DFT results

Q: What does r2SCAN+SOC give for a neutral H_i center in cubic La4Ge3 (I-43d, #220) (28-atom cell) (remark: doubtful)?
A: The density of states N(E) averaged over approximately E_F ± 0.4 eV is 0.497 states/eV per atom.

Task: estimate the DFT-r2SCAN result for a neutral B_i center in rhombohedral Zr6BI12 (R-3, #148) (38-atom cell).
Answer: density of states N(E) averaged over approximately E_F ± 0.4 eV 0.305 states/eV per atom

Q: What does SCAN give for Li2CaZrAs4 (P4mm)?
A: The density of states N(E) averaged over approximately E_F ± 0.4 eV is 0.247 states/eV per atom.

Q: What does DFT-r2SCAN give for rhombohedral LaCr6S8 (R-3, #148)?
A: The density of states N(E) averaged over approximately E_F ± 0.4 eV is 0.500 states/eV per atom.

Task: estimate the DFT-r2SCAN result for orthorhombic Ti2Zn5Sn (Pbam, #55).
Answer: density of states N(E) averaged over approximately E_F ± 0.4 eV 0.402 states/eV per atom

Task: estimate the DFT-r2SCAN result for a neutral V_Cu center (site 1 of 3) in monoclinic Cu3Zn (C2/m, #12) (32-atom cell).
Answer: density of states N(E) averaged over approximately E_F ± 0.4 eV 0.258 states/eV per atom

Q: What does DFT-PBEsol give for a Ni_Si center in tetragonal iron disilicide (1 in 16)?
A: The density of states N(E) averaged over approximately E_F ± 0.4 eV is 0.399 states/eV per atom.

Task: estimate the DFT-PBEsol result for CaMgLa4Se3S3 (P2/m).
Answer: density of states N(E) averaged over approximately E_F ± 0.4 eV 0.383 states/eV per atom and energy relative to the composition-weighted average of CaMgLa4S6 and CaMgLa4Se6 in their P2/m forms 23.88 meV atom⁻¹

Q: What does BEEF-vdW give for a Sb_Nb center (site 1 of 2) in trigonal Nb3S4 (P-3m1, #164) (1 in 12)?
A: The density of states N(E) averaged over approximately E_F ± 0.4 eV is 0.384 states/eV per atom.

Q: What does DFT-PBEsol give for Si substituting for Ge in MnGaGe (P4/nmm) (1 in 8)?
A: The density of states N(E) averaged over approximately E_F ± 0.4 eV is 0.567 states/eV per atom, the near-E_F spin polarization is -43.05 %, the net μ_spin per cell is 13.14 μB and the largest single-site spin moment (m_max) is 1.834 μB.

Task: estimate the DFT-r2SCAN result for Zr substituting for Nb in HfNb2C3 (P-3m1) (1 in 8).
Answer: density of states N(E) averaged over approximately E_F ± 0.4 eV 0.276 states/eV per atom

Q: What does DFT-PBEsol give for monoclinic Mg7AlPt4 (C2, #5) (middle pair)?
A: The density of states N(E) averaged over approximately E_F ± 0.4 eV is 0.336 states/eV per atom.

Q: What does DFT-HSE06 give for a B_N center in monoclinic Hf5Zr2N2 (C2/m, #12) (1 in 8)?
A: The density of states N(E) averaged over approximately E_F ± 0.4 eV is 0.646 states/eV per atom.

Q: What does DFT (LDA) give for a Fe_Ni center in tetragonal MnNiN2 (I-42d, #122) (1 in 8)?
A: The density of states N(E) averaged over approximately E_F ± 0.4 eV is 0.704 states/eV per atom.

Q: What does r2SCAN+rVV10 give for a Fe_Cu center (site 3 of 3) in trigonal Co4Ag5Cu3 (P3m1, #156) (16.7% Fe)?
A: The density of states N(E) averaged over approximately E_F ± 0.4 eV is 0.568 states/eV per atom, the near-E_F spin polarization is -53.48 %, the net μ_spin per cell is 18.51 μB and the largest single-site spin moment (m_max) is 3.068 μB.

Q: What does DFT-r2SCAN give for CeRhIn5 (P4/mmm)?
A: The density of states N(E) averaged over approximately E_F ± 0.4 eV is 0.547 states/eV per atom, the near-E_F spin polarization is 32.08 % and the largest single-site spin moment (m_max) is 0.906 μB.
Measurements on it find an ordered moment of 0.59 μB (tetragonal HoCoGa5-type, single crystal, for Ce, neutron diffraction refinement).